Crystal, Space group, System, Functional, Remark, Result, experiment
wurtzite InAs, P63mc, -, hybrid DFT (HSE06), -, calculated minimum direct band gap 0.500 eV, "InAs (wurtzite, P63mc): band gap = 0.48 eV (nanostructure, 10 K, polarized photocurrent spectroscopy)"
Hf2TaSe6, -, "sheet, +3.2% biaxial strain in its plane", DFT (PBE), -, workfunction 4.93 eV, -
Sc3BN4, I4/mmm, -, PET-MAD-S 1.6 (machine-learned potential), -, stiffness matrix element C44 134.7 GPa; Poisson's ratio (Hill) 0.232; vL (polycrystal) 9.466 km s⁻¹; transverse acoustic velocity vT in polycrystalline form 5.595 km s⁻¹; elastic Debye temperature θD 842.7 K, -
ZrSn₂S₆, P3̄m1, -, DFT (LDA), -, hole effective mass (harmonic mean over directions) 0.835 mₑ, -
ZrPtS₄, C2/m, -0.8% uniaxial deformation along [001], optB88-vdW, doubtful, hole effective mass (harmonic mean over directions) 0.892 mₑ, -
Ti2PdNiSi4, Pm, +4.5% shear strain between [010] and [001], rSCAN, -, calculated band gap 0.00 eV, -
ordered Ta₀.₅Nb₀.₅, P4/nmm, -, revPBE, -, N(E) within ~0.2 eV of EF 1.478 states/eV per atom, -
CuInAl, Amm2, "+1.5% strain along [100], no Poisson relaxation", CHGNet 0.3.0 (machine-learned potential), doubtful: it relaxed to a cell whose proportions differ from the given one's by over 8%, ΔE vs. the undeformed cell 0.968 meV/atom; stress along the uniaxial loading direction (positive for tension) 1.134 GPa, -
Sr3Co4Si4, I-43m, -, DFT (PBE), -, "calculated lowest unoccupied minus highest occupied band energy on the Brillouin-zone sampling grid (can exceed the band gap, 0 if smaller than 0.1 eV) 0.00 eV", -
zinc-blende ZnSe, F4̄3m, -, rSCAN, -, volume 22.7 Å³ per atom, volume = 22.55 Å³/atom (diffraction)
HP3-SiS₂, -, -, PBE+D3(BJ), -, static k value 7.9, -
ordered Ga₀.₅Al₀.₅As₀.₅Sb₀.₅, Pmm2, -, DFT (r2SCAN), -, "Hill shear modulus 38.70 GPa; aggregate Young's modulus Y (VRH) 96.49 GPa; Poisson's ratio (Hill) 0.247; hardness (Vickers, empirical estimate) 5.844 GPa; vL (polycrystal) 4.948 km s⁻¹", -
NbCoTe₂, -, "two-dimensional crystal, in-plane εxx = εyy = -1%", MACE-MPA-0 (machine-learned potential), -, ΔE vs. the undeformed cell 2.400 meV/atom; mean in-plane 2D stress (positive = tensile) -1.258 N/m, -
Rb₂GeS₃, C2/m, biaxially strained by +0.5% in the (100) plane, MACE-MPA-0+D3(BJ) (machine-learned potential), -, ΔE vs. the undeformed cell 0.173 meV/atom; direction-averaged in-plane stress σip (positive for tension) 0.180 GPa, -
GaAl₂B₂As₅, Imm2, "-3% strain along [100], no Poisson relaxation", MACE-MPA-0+D3(BJ) (machine-learned potential), without LO-TO splitting, ω_max(Γ) 476 cm-1, -
Ca₂Mg₂OF₆, Pmmn, biaxially strained by +2% in the (001) plane, PW91, -, conduction-band effective mass 0.51 mₑ, -